Mn1 Sn2 Y1 [C2/m] | r2SCAN | largest atomic moment 3.86 μB | magnetisation 0.00 T | size of the spin polarisation at Fermi level 0.00 % | lead of parallel spins over the best other order -121 meV per magnetic atom
NaZr2Cl6F2 [Immm] | r²SCAN+rVV10 | largest atomic moment 0.17 μB | magnetisation 0.00 T | lead of parallel spins over the best other order -1 meV per magnetic atom
Co1 La1 Si1 [P4/nmm] | rev-vdW-DF2 (remark: the magnetic order is undecided) | largest atomic moment 0.37 μB | magnetisation 0.00 T | size of the spin polarisation at Fermi level 0.00 % | lead of parallel spins over the best other order -2 meV per magnetic atom
Fe4 Zn1 [I4/m] | r2SCAN | largest atomic moment 2.82 μB | magnetisation 2.04 T | size of the spin polarisation at Fermi level 48 % | lead of parallel spins over the best other order 87 meV per magnetic atom
MnPSe3 [C2/m] | r²SCAN+rVV10 | largest atomic moment 4.38 μB | magnetisation 0.00 T | lead of parallel spins over the best other order -47 meV per magnetic atom; vs observed: MnPSe3 (R-3): ordered moment = 4.74 μB (for Mn, 4.2 K, neutron powder diffraction)
perovskite YVO3 [Pnma] | r²SCAN+rVV10 (remark: the magnetic order is undecided) | largest atomic moment 1.50 μB; vs observed: ordered moment = 1.72 μB (for V, at 10 K, by neutron diffraction, on a single crystal)
B4 Cr1 Ti1 [P6/mmm] | r2SCAN | largest atomic moment 2.05 μB | magnetisation 0.47 T | size of the spin polarisation at Fermi level 61 % | lead of parallel spins over the best other order 25 meV per magnetic atom
S1 Te1 V1 [C2/m] | r²SCAN+rVV10 (remark: the magnetic order is undecided) | largest atomic moment 1.33 μB | magnetisation 0.00 T | size of the spin polarisation at Fermi level 0.00 % | lead of parallel spins over the best other order -1 meV per magnetic atom
Be15 Co1 O16 [Cm] | r2SCAN (remark: the magnetic order is undecided) | largest atomic moment 2.35 μB | magnetisation 0.15 T | lead of parallel spins over the best other order 0.0 meV per magnetic atom
Gd2 O9 W2 [P21/c] | r2SCAN (remark: the magnetic order is undecided) | largest atomic moment 6.87 μB | magnetisation 0.00 T | lead of parallel spins over the best other order -1 meV per magnetic atom
Ga20 Nb1 O48 Sc11 [F222] | r2SCAN (remark: the magnetic order is undecided) | largest atomic moment 1.13 μB | magnetisation 0.03 T | lead of parallel spins over the best other order 0.0 meV per magnetic atom
Bi1 Mg2 O4 [Fd-3m] | r2SCAN | largest atomic moment 0.16 μB | magnetisation 0.00 T | lead of parallel spins over the best other order -7 meV per magnetic atom
Mo12 O48 Sc7 W1 [P1] | r2SCAN | largest atomic moment 0.88 μB | magnetisation 0.00 T | lead of parallel spins over the best other order -2 meV per magnetic atom
Mo4 O11 [Pc] | r²SCAN+U | largest atomic moment 1.27 μB | magnetisation 0.03 T | lead of parallel spins over the best other order -48 meV per magnetic atom
face-centered cubic nickel | PBEsol | largest atomic moment 0.67 μB | magnetisation 0.71 T | size of the spin polarisation at Fermi level 80 % | lead of parallel spins over the best other order 55 meV per magnetic atom; vs observed: ordered moment = 0.6 μB (for Ni, reduced to saturation at 0 K), saturation magnetisation = 0.641 T (0 K)
Ho1 Ni2 Si3 [I4/mmm] | r2SCAN (remark: 4f moments left out; the magnetic order is undecided) | largest atomic moment 0.37 μB | magnetisation 0.00 T | size of the spin polarisation at Fermi level 0.00 % | lead of parallel spins over the best other order -1 meV per magnetic atom